First-principles data

formula & symmetry & method & cell volume per atom [Å³ per atom] & experimental value \\
\hline
CdZn4Te5 & R3m & PET-OMAD-S (machine-learned potential) & 29.2 & - \\
CdSe & #225 & PET-MAD-S 1.6 (machine-learned potential) & 22.9 & CdSe (P63mc): volume 28.05 Å³/atom (diffraction) \\
BeCd2Te3 & #156 & SevenNet-0+D3(BJ) (machine-learned potential) & 29.8 & - \\
Mo2C & #164 & r2SCAN+D3(BJ)-ATM & 12.4 & - \\